Calculated properties

| Compound | Space group | Functional | B0 [GPa] | measured |
|---|---|---|---|---|
| orthorhombic bismuth sulfide | - | r2SCAN+rVV10 | 36 | bulk modulus 38.9 GPa (powder, pressure-volume equation of state) |
| ScCu2P2 | P-3m1 | r²SCAN | 119 | - |
| NaSbI4 | C2/m | r2SCAN+rVV10 | 13 | - |
| ScS | P63/mmc | r²SCAN | 104 | - |